DFT results

According to rigid-ion Morse (force field), ordered Mg0.5Zn0.5O [P-6m2] (uniaxially strained by -1% along [1-100]) has a volume of 11.0 Å³ per atom. Experimentally, AgSc (Pm-3m) at ambient pressure has a volume of 19.86 Å³/atom (diffraction). According to r²SCAN, CsCl-type AgSc (2.5 GPa) has a volume of 19.4 Å³ per atom. As measured, NbC (Fm-3m) has a volume of 11.16 Å³/atom (diffraction). At the RPBE level, rock-salt NbC [Fm-3m] shows a volume of 11.4 Å³ per atom. Experimentally, SiC (F-43m) at ambient pressure has a volume of 10.35 Å³/atom (diffraction). At the GGA-PBE level, 3C-SiC [F-43m] (3 GPa) shows a volume of 10.3 Å³ per atom.